Simulation summary

formula	symmetry	case	theory	remark	result	expt.
cubic MoZnSr$_2$O$_6$	-	spin-unpolarized	r²SCAN	-	average volume per atom 12.5 Å3/atom	MoZnSr2O6 (I4/m): volume = 12.46 Å³/atom (diffraction)
ScIrO4	P21/c	-	r²SCAN+DMFT at 600 K, paramagnetic	-	m*/m$_{band}$ (DMFT) 1.44; Sommerfeld coefficient γ per formula unit from DMFT 18.2 mJ/(mol K²); DMFT instantaneous local magnetic moment 1.565 μ_B; DMFT local moment m$_{loc}$ on long timescales 0.53 μ_B; DMFT gap in the paramagnetic phase 0.0 eV	-
Al$_2$Pd	Fm$\bar{3}$m, cubic	-	r²SCAN	-	formation enthalpy -0.63 eV/atom	-
β-niobium subnitride	-	-	r²SCAN	-	shear elastic modulus 135 GPa; Young's modulus 348 GPa	-
ZnIrTi	P$\bar{3}$m1, trigonal	-	r²SCAN	-	net magnetization 0.00 μ_B/atom	-
Ba$_2$Se$_3$	C2/m, monoclinic	-	r²SCAN+rVV10	-	net magnetization 0.00 μ_B/atom	-
CuHf$_3$O	Cmcm, orthorhombic	-	r²SCAN	-	calculated density 12.97 g/cm3; energy relative to competing phases 31 meV per atom; cohesive energy of the solid 6.37 eV/atom; electronic density of states at the Fermi level N(E$_F$) 0.77 per eV per atom	-
WFeO$_4$Cl	P4/nmm, tetragonal	-	r²SCAN+U+rVV10	-	average volume per atom 16.4 Å3/atom	-
GaPtHf(11$\bar{2}$0) slab	P$\bar{6}$2c, hexagonal	-	r²SCAN	-	E$_{surf}$ 2.03 J/m²	-
GaNiHf$_4$(102) slab	P4/mcc, tetragonal	-	r²SCAN	-	E$_{surf}$ 2.08 J/m²	-
In$_3$Se	R$\bar{3}$m, rhombohedral	-	the RPA on the bulk modulus (on r²SCAN's orbitals)	-	bulk modulus in the random-phase approximation 39.3 GPa	-
MgFeTi4O10	Amm2	-	a test of r²SCAN+U's magnetic order (no splitting calculated)	not an altermagnet	mean AM spin splitting at the HSE06 level 0.000 eV	-
Al$_5$Sc$_3$O$_{12}$	Ia$\bar{3}$d, cubic	-	GW (G0W0 from r²SCAN)	-	calculated bandgap energy 7.02 eV	-
tetragonal HoMn2Al2C	P4/mmm	-	r²SCAN	-	shear elastic modulus 101.2 GPa; Young's modulus 244 GPa	-
Ni6AlGe	Fm-3m	double counting: fixed, bands: r2scan, kelvin: 600	r²SCAN+DMFT at 600 K with a fixed double counting	-	magnetic-ion character at the poorer band edge in DMFT, set to 0 if gapless or if a wide band determines the gap 0.00 %	-
L12 PtFe$_3$(111) slab	-	-	r²SCAN	-	E$_{surf}$ 2.09 J/m²	-
InPt$_2$Y	Fm$\bar{3}$m, cubic	-	r²SCAN+rVV10	-	calculated density 12.94 g/cm3; cohesive energy of the solid 5.79 eV/atom; electronic density of states at the Fermi level N(E$_F$) 0.418 per eV per atom	-
Ni2ZnSi2	P-3m1	-	r²SCAN	-	net magnetization 0.00 μ_B/atom	-
AgSbTe(100) slab	C2/m, monoclinic	-	r²SCAN+rVV10	-	vacuum work function 4.59 eV	-
Fe$_{13}$Ge$_2$(131) slab	P$\bar{1}$, triclinic	-	PBEsol	-	vacuum work function 4.94 eV	-
Ag3TaSe4	P-43m	-	r²SCAN+rVV10	-	formation enthalpy -0.43 eV/atom	-
Co$_2$Gd$_3$Ge$_4$(001) slab	C2/m, monoclinic	-	r²SCAN	-	E$_{surf}$ 1.15 J/m²	-
Cu3Mn3S8	R-3m	-	r²SCAN	-	bulk elastic modulus 86 GPa	-
IrZr	Cmcm, orthorhombic	-	r²SCAN	-	calculated density 12.86 g/cm3; energy relative to competing phases -124 meV per atom; cohesive energy of the solid 7.38 eV/atom; electronic density of states at the Fermi level N(E$_F$) 0.33 per eV per atom	-
Ir$_2$Bi$_5$O$_{12}$	C2/m, monoclinic	-	PBEsol	-	formation enthalpy -1.11 eV/atom	-
Au$_2$NbTi$_3$C$_2$	P3m1, trigonal	-	r²SCAN	-	net magnetization 0.00 μ_B/atom	-
caesium hexafluoroarsenate	R$\bar{3}$, rhombohedral	-	diffusion Monte Carlo on cohesion (with LDA's fixed nodes)	-	E$_{coh}$ (DMC) 3.83 eV/atom	-
niobium iron antimonide	F$\bar{4}$3m, cubic	-	HSE06	-	calculated minimum direct energy gap 2.12 eV	-
CdZnTeSe	R3m	-	r²SCAN+rVV10	-	calculated minimum direct energy gap 1.18 eV	-
Al$_3$Mn$_4$Ti$_2$	P$\bar{3}$m1, trigonal	-	r²SCAN	-	average volume per atom 14.2 Å3/atom	-
NiSi2	Fm-3m	-	r²SCAN	-	net magnetization 0.00 μ_B/atom	-
AlMn$_5$	P$\bar{3}$m1, trigonal	-	r²SCAN	-	average volume per atom 14.5 Å3/atom	-